{"compound": "rhombohedral LiMgF3", "space_group": "R3c", "method": "DFT (r2SCAN)", "CBM effective mass [m₀]": 0.62}
{"compound": "triclinic C18H26CuN4O4", "space_group": "P-1", "method": "r²SCAN+rVV10 shifted to the HSE06 gap", "n at 589 nm along the indicatrix axis 30° from the crystallographic c axis": 1.57, "RI at 589 nm (vibration direction 32° from b)": 1.74, "n (λ = 589 nm, E at 37° to a)": 1.85}
{"compound": "monoclinic Li2CuCoF6", "space_group": "P21/c", "method": "r²SCAN+U", "largest sphere-integrated spin magnetisation [μB]": 2.62, "splitting between spin-up and spin-down bands averaged over the top 1 eV of filled states [eV]": 0.011, "average spin splitting in the lowest 1 eV of unoccupied states [eV]": 0.005, "energy of the lowest competing magnetic order relative to the lowest altermagnetic order [meV per magnetic atom]": 0.1}
{"compound": "Ca3Hg2In", "space_group": "P4/mmm", "method": "DFT (r2SCAN)", "unscreened free-electron (Drude) plasma energy [eV]": 5.88, "minimum unscreened plasma energy over polarizations [eV]": 5.21, "energy of the lowest-lying plasmon [eV]": 6.91, "plasmonic quality factor −ε1/ε2 at 633 nm": 1.1, "solar energy absorption of an opaque layer [%]": 28, "fraction of daylight transmitted by a 10-nm-thick film [%]": 45}
{"compound": "monoclinic Ca3La2Rh2", "space_group": "C2/m", "method": "DFT (r2SCAN)", "Drude plasma energy ħΩ_p [eV]": 2.13, "square root of the mean-square Fermi velocity [×10⁵ m/s]": 3.42, "product of resistivity and mean free path [×10⁻¹⁶ Ω m²]": 39.2, "minimum plasma energy ħω_p [eV]": 1.95, "ωp,max [eV]": 2.34, "ρλ along the most favorable axis [×10⁻¹⁶ Ω m²]": 32.0}
{"compound": "Sc3FeC4", "space_group": "Immm", "method": "DFT (r2SCAN)", "(ρλ)_max (worst transport axis) [×10⁻¹⁶ Ω m²]": 44.8}
{"compound": "Ag3SF", "space_group": "R3", "method": "DFT (r2SCAN)", "silver 4d occupation number per atom": 9.8, "band center ε_4d − E_VBM of occupied Ag states [eV]": -3.15, "sulfur 3p occupation number per atom": 4.9, "band center ε_3p − E_VBM of occupied S states [eV]": -3.44, "fluorine 2p occupation number per atom": 5.7, "band center ε_2p − E_VBM of occupied F states [eV]": -3.68}
{"compound": "KGaGeSe3", "space_group": "Cmcm", "method": "r²SCAN+rVV10", "NN Ga–Se separation [angstrom]": 2.36, "NN Ge–Se separation [angstrom]": 2.80, "NN K–Se separation [angstrom]": 3.33}
{"compound": "monoclinic Ta4NbIn", "space_group": "C2/m", "method": "DFT (r2SCAN)", "Drude plasma energy ħΩ_p [eV]": 3.46, "square root of the mean-square Fermi velocity [×10⁵ m/s]": 3.49, "product of resistivity and mean free path [×10⁻¹⁶ Ω m²]": 15.7, "minimum plasma energy ħω_p [eV]": 2.80, "ωp,max [eV]": 4.13, "ρλ along the most favorable axis [×10⁻¹⁶ Ω m²]": 11.3}
{"compound": "tetragonal Ti3Rh2Au", "space_group": "P4/mmm", "method": "DFT (r2SCAN)", "mean Ti Bader volume [Å^3]": 10.1, "mean Rh Bader volume [Å^3]": 20.0, "mean Au Bader volume [Å^3]": 22.7}
{"compound": "tetragonal BaB2C2", "space_group": "I4/mcm", "method": "DFT (r2SCAN)", "CBM effective mass [m₀]": 0.72}
{"compound": "orthorhombic Pd8Zn3P2", "space_group": "Cmmm", "method": "DFT (r2SCAN)", "Drude plasma energy ħΩ_p [eV]": 4.07, "square root of the mean-square Fermi velocity [×10⁵ m/s]": 6.49, "product of resistivity and mean free path [×10⁻¹⁶ Ω m²]": 21.2, "minimum plasma energy ħω_p [eV]": 3.69, "ωp,max [eV]": 4.41, "ρλ along the most favorable axis [×10⁻¹⁶ Ω m²]": 19.2}
{"compound": "Ta3V8Al", "space_group": "P3m1", "method": "DFT (r2SCAN)", "real part of the dielectric function at 633 nm": 1.3, "imaginary part of the relative permittivity at 633 nm": 30}
{"compound": "trigonal BaSnTeO6", "space_group": "P312", "method": "hybrid DFT (HSE06)", "computed energy band gap [eV]": 4.58}
{"compound": "orthorhombic ordered Ta0.5Nb0.5Au", "space_group": "Pmma", "method": "DFT (r2SCAN)", "reflectivity at 450 nm [%]": 56, "reflectivity at 550 nm [%]": 58, "reflectivity at 633 nm [%]": 57, "reflectivity at 650 nm [%]": 58}
{"compound": "tetragonal KNaLiPS4", "space_group": "I-4", "method": "r²SCAN shifted to the HSE06 gap", "zero-frequency electronic refractive index": 1.97, "high-frequency dielectric constant": 3.89, "index of refraction at 589 nm": 2.03, "birefringence in the long-wavelength limit": 0.028, "birefringence (λ = 589 nm)": 0.031, "V-number": 24}
{"compound": "Rb3Y3NpTe8", "space_group": "R-3m", "method": "hybrid DFT (HSE06)", "computed min. direct gap [eV]": 1.57}
{"compound": "gamma-nitrogen (N)", "method": "hybrid DFT (HSE06)", "computed min. direct gap [eV]": 9.38, "computed Eg (with SOC) [eV]": 9.12, "observed": "N2 (Pa-3): optical gap 8.5 eV (film, 6 K, VUV absorption)"}
{"compound": "Ba2Cu2ThSe5", "space_group": "C2/m", "method": "r²SCAN+rVV10", "CBM effective mass [m₀]": 0.55}
{"compound": "monoclinic Cs2Sr2PuO6", "space_group": "C2/m", "method": "r²SCAN shifted to the HSE06 gap", "computed onset–gap separation (E_onset − E_gap) [eV]": 0.04, "direct optical absorption onset E_onset at 10 μm⁻¹ [eV]": 4.16, "coefficient of direct absorption for 589 nm light [per μm]": 0.00, "ideal solar conversion efficiency of a 0.5 micron thick PV cell without phonon-assisted absorption [%]": 3.2}
{"compound": "hexagonal Hf6FeAl2", "space_group": "P-62m", "method": "DFT (r2SCAN)", "heat of formation [eV per atom]": -0.26}
{"compound": "monoclinic NaTl2USe4", "space_group": "P2/m", "method": "r²SCAN+rVV10", "absolute value of the spin moment μS at the U site (SOC included) [μB]": 1.26}
{"compound": "tetragonal Ca4GeSb", "space_group": "P4/mmm", "method": "DFT (r2SCAN)", "Fermi-level DOS including spin-orbit effects [per eV per atom]": 0.45}
{"compound": "LiCa7Ge3H3", "space_group": "Pnma", "method": "DFT (r2SCAN)", "DOS effective mass md* of the conduction band [m₀]": 1.5, "conduction band effective density of states Nc at 300 K [cm^-3]": 4.5e+19, "energy offset of the second conduction band from the first [eV]": 0.00, "valence-band hole effective mass [m₀]": 3.6, "valence-band density-of-states effective mass [m₀]": 7.7, "effective density of states at the valence band edge at 300 K [cm^-3]": 5.3e+20}
{"compound": "hexagonal EuCuAs", "space_group": "P63/mmc", "method": "DFT (r2SCAN)", "europium 5d occupation number per atom": 1.7, "europium 4f occupation number per atom": 6.9, "occupied Eu 4f band centre relative to EF [eV]": -0.33, "copper 3d occupation number per atom": 9.7, "occupied Cu 3d band centre relative to EF [eV]": -3.42, "arsenic 4s occupation number per atom": 1.5}
{"compound": "monoclinic CaAgAu", "space_group": "C2/m", "method": "DFT (r2SCAN)", "silver 4d occupation number per atom": 9.9, "occupied Ag 4d band centre relative to EF [eV]": -4.91, "gold 5d occupation number per atom": 9.8, "occupied Au 5d band centre relative to EF [eV]": -4.63}
{"compound": "cubic Mn2Cm2O7", "space_group": "Fd-3m", "method": "r²SCAN+U", "⟨q_Bader⟩(Mn) [e]": 2.01, "mean net atomic charge of curium from Bader analysis [e]": 2.15, "⟨q_Bader⟩(O) [e]": -1.19}
{"compound": "monoclinic Cs3Pm2DySe6", "space_group": "C2/m", "method": "hybrid DFT (HSE06)", "remark": "4f levels left out", "computed min. direct gap [eV]": 2.97}
{"compound": "NiRhPdAl", "space_group": "F-43m", "method": "DFT (r2SCAN)", "V/N [Å^3/atom]": 13.1}
{"compound": "monoclinic RbNaBeCl4", "space_group": "P21/m", "method": "r²SCAN+rVV10", "E_above_hull [meV atom⁻¹]": 5, "cohesive energy (E_coh) [eV per atom]": 3.64, "crystallographic density Dx [g/cc]": 2.53}
{"compound": "K2Sc2Bi2S", "space_group": "I4/mmm", "method": "r²SCAN+rVV10", "Drude plasma energy ħΩ_p [eV]": 1.44, "square root of the mean-square Fermi velocity [×10⁵ m/s]": 3.79, "product of resistivity and mean free path [×10⁻¹⁶ Ω m²]": 93.2, "minimum plasma energy ħω_p [eV]": 1.25, "ωp,max [eV]": 1.53, "ρλ along the most favorable axis [×10⁻¹⁶ Ω m²]": 86.7}
{"compound": "monoclinic C10H18CdO9", "space_group": "C2/c", "method": "r²SCAN+rVV10", "oxygen 2p occupation number per atom": 4.9, "band center ε_2p − E_VBM of occupied O states [eV]": -3.53}